| Formula | Space group | Case | Theory | Remark | Result | expt. |
|---|---|---|---|---|---|---|
| rutile HfO2 | P42/mnm | - | GW (G0W0 from PBE) | - | calculated smallest direct gap 5.819 eV | HfO2 (monoclinic, P21/c): smallest direct gap 5.61 eV (powder, 300 K, diffuse reflectance) |
| GaBP₂ | P4̄m2 | 33% unlike-species pairs, Pmm2 ordering | DFT-PBE | - | calculated band gap 0.32 eV | - |
| InMn₇O₁₂ | C2/m | - | PBE+U | - | volume 10.7 Å³/atom | - |
| RbKCrO₃ | Cmce | - | PBE+U | - | largest spin moment on one atom 1.920 μB | - |
| SrMn2O4 | Fddd | on the lattice of CaMn2O4 | DFT-PBE | - | net magnetic moment 0.00 μB/atom | - |
| Ta2Nb2AsP3 | Cm | - | DFT-r2SCAN | doubtful: it includes the strain energy of another functional's geometry | formation energy -0.94 eV/atom | - |
| Cu₂SSe | P6̄m2 | - | PBE+U | - | density of states within about 0.2 eV of the Fermi level 0.644 states/eV per atom; mean Fermi velocity 5.206 10⁵ m/s | - |
| matlockite-type SrFCl | - | uniaxial strain ε = +1.5% along [100] | DFT-PBEsol | - | calculated smallest direct gap 5.732 eV | - |
| ZrSnS₃Te | P3m1 | - | PBE+D3(BJ) | - | lattice constant a 3.719 Å; lattice constant c 24.14 Å; density 4.980 g/cm³; mean distance to the nearest neighbour 2.634 Å; shortest distance from Te to its first shell of neighbours 2.911 Å; longest distance from Te to its first shell of neighbours 2.921 Å | - |
| TiSi | Pm3̄m | 1.5 GPa | MACE-MPA-0 (machine-learned potential) | without LO-TO splitting | highest zone-center phonon frequency 250 cm-1 | - |
| η-AuSn4 | Ccce | +1.5% biaxial strain in the (010) plane | SCAN | - | volume 25.6 Å³/atom | unstrained AuSn4 (Aea2): volume 24.84 Å³/atom (diffraction) |
| YGa₃ | Pm3̄m | using the YAl₃ cell parameters | optB88-vdW | doubtful | mean Fermi velocity 6.869 10⁵ m/s | - |
| YLiSi | P6̄2m | using the YAgSi cell parameters | DFT-PBE | doubtful | density of states within about 0.2 eV of the Fermi level 0.105 states/eV per atom | - |
| MgCdZn₂O₄ | Pm | -0.8% biaxial strain parallel to (001) | DFT-PBE | - | longest distance from Zn to its first shell of neighbours 2.039 Å; strain normal to the (001) plane 0.871 % | - |
| Ba₂FeI₆ | Fm3̄m | - | DFT (LDA) | - | density of states within about 0.2 eV of the Fermi level 0.833 states/eV per atom; spin polarisation near the Fermi level -72.09 % | - |
| WMoSi4 | Cmme | -2% biaxial strain in the (010) plane | CHGNet 0.3.0 (machine-learned potential) | - | energy relative to the unstrained cell 6.163 meV/atom; mean in-plane stress, positive in tension -3.571 GPa | - |
| GeYSb₃Te₇ | P3m1 | - | DFT-r2SCAN | doubtful: it includes the strain energy of another functional's geometry | formation energy -0.42 eV/atom | - |
| TaNb₃Se₈ | P3m1 | - | PBE+D3(BJ) | doubtful | density of states within about 0.4 eV of the Fermi level 0.692 states/eV per atom | - |
| WTi₃Si₄ | Pmm2 | - | PET-MAD-S 1.6 (machine-learned potential) | - | bulk modulus 148 GPa | - |
| Co₄GeSi | P6̄m2 | - | DFT-PBE | - | density 8.374 g/cm³; mean distance to the nearest neighbour 2.327 Å; lattice constant a 3.944 Å; lattice constant c 4.953 Å; mean distance from the Co site to its first shell of neighbours 2.536 Å | - |
| Ba₂LaRuO₆ | P1̄ | uniaxial strain ε = +2% along [100] | SevenNet-0 (machine-learned potential) | doubtful | energy relative to the unstrained cell 0.584 meV/atom; uniaxial stress, positive in tension 1.138 GPa | - |
| Mg₂GeO₂S₂ | Cm | - | DFT (LDA) | - | mean electron effective mass 0.26 m_e | - |
| VS2 | P-3m1 | - | PBE+D3(BJ) | - | volume 16.0 Å³/atom | - |
| HfTiZr₂O₈ | I4̄2m | +1.5% biaxial strain parallel to (001) | PBEsol+U | - | calculated band gap 3.50 eV | - |